* orthorhombic HfTiO4 [Pmc2_1]: AM05 volume 18.4 Å^3/atom
* Rb4K2Ni2O5 [P42/mnm]: PBE+U formation energy -1.24 eV/atom
* rutile HfO2 [P42/mnm], -3% biaxial strain in the (001) plane: GGA-PBE frequency of the lowest Γ-point optical mode (negative values denote imaginary frequencies) 67.96 cm-1
* trigonal ZrSnS2Se2 [P3m1]: GW (G₀W₀@PBE) calculated minimum direct energy gap 1.800 eV
* rhombohedral GaFe3O6 [R3], using the InFe3O6 cell parameters: revPBE magnetization M 0.50 μB per atom
* rock-salt TlBr [Fm-3m], on the lattice of TlCl: r²SCAN single-crystal elastic constant C11 77.64 GPa, single-crystal elastic constant C12 10.48 GPa, single-crystal elastic constant C44 0.18 GPa
* hexagonal Ba3S2Se [P-6m2]: GGA-PBEsol static k value 13.6
* orthorhombic Ge2SSe [Pmn2_1]: LDA (VWN) effective mass of electrons 0.27 mₑ
* hexagonal In3P2As [P6_3mc]: LDA (remark: doubtful: the gap is so narrow that the bands may be inverted) hole effective mass (harmonic mean over directions) 0.064 mₑ
* cubic PdSe2, biaxially strained by -1% in the (111) plane: GGA-PBE unit-cell parameter a 6.253 angstrom, calculated density 7.183 g/cm³, average nearest-neighbour interatomic distance 2.492 angstrom, minimum first-shell coordination distance d_min of Se 2.428 angstrom, distance from Se to its farthest first-shell neighbor 2.635 angstrom, (111) out-of-plane strain 1.164 %; vs observed: unstrained PdSe2 (distorted pyrite-type orthorhombic, Pbca): density = 6.77 g/cm³
* tetragonal TiRh [P4/nmm]: optB88-vdW DOS within ~0.2 eV of E_F 1.121 states/eV per atom, Fermi-surface average of v_F 3.091 10⁵ m/s
* L12 TiZn3 [Pm-3m]: r²SCAN DOS within ~0.2 eV of E_F 0.749 states/eV per atom, Fermi-surface average of v_F 3.851 10⁵ m/s, VRH shear modulus G 47.67 GPa, Hill-averaged Young's modulus 125.4 GPa, single-crystal elastic constant C11 139.1 GPa, single-crystal elastic constant C12 99.93 GPa
* cubic MnAuSb [F-43m]: GGA-PBE (remark: not the ground state) magnetization M 1.55 μB per atom
* W2MoVS8 [Pmm2], -1% biaxial strain in the (010) plane: optB88-vdW DOS within ~0.4 eV of E_F 0.240 states/eV per atom
* monoclinic SnWO5 [Pm], (001) in-plane biaxial strain of +1%, no out-of-plane cell relaxation: GGA-PBE effective mass of electrons 0.46 mₑ
* cubic Na2InScF6 [Fm-3m]: PET-MAD-S 1.6 (machine-learned potential) volume 18.0 Å^3/atom
* CuMgSe2 [R3m], +1% uniaxial strain along [0001]: r²SCAN DOS within ~0.2 eV of E_F 0.574 states/eV per atom, Fermi-surface average of v_F 3.581 10⁵ m/s
* orthorhombic TiTaMo2 [Imm2]: EAM (force field) volume 16.6 Å^3/atom
* enargite Cu3AsS4, biaxially strained by +0.75% in the (001) plane: GGA-PBEsol volume 17.9 Å^3/atom; vs observed: unstrained Cu3AsS4 (Pmn21): volume = 18.37 Å³/atom (diffraction)
* CoTiO3 [R-3], +3% biaxial strain in the (10-10) plane: PBE+U magnetization M 0.60 μB per atom
* monoclinic Ti2WNiSi4 [Pm], biaxially strained by -1.2% in the (001) plane: GGA-PBE DOS within ~0.2 eV of E_F 0.437 states/eV per atom
* tetragonal Li3Br2I [I4/mmm]: MACE-MPA-0 (machine-learned potential) volume 23.5 Å^3/atom
* TlI, two-dimensional (2D) nanosheet: PW91 ionization energy 5.37 eV
* matlockite (PbFCl) [P4/nmm], -3% uniaxial strain along [001]: GGA-PBE strain-induced change in total energy 1.899 meV/atom, σ_uniaxial (tensile > 0) -0.997 GPa